natisite-type Li2TiSiO5: calculated and measured properties

### Lattice constant c
| source | value | notes |
|---|---|---|
| PBEsol | 4.388 Å | calculated |
| measured | 4.4 Å | X-ray powder diffraction |

### Lattice constant a
| source | value | notes |
|---|---|---|
| PBEsol | 6.434 Å | calculated |
| measured | 6.438 Å | X-ray powder diffraction |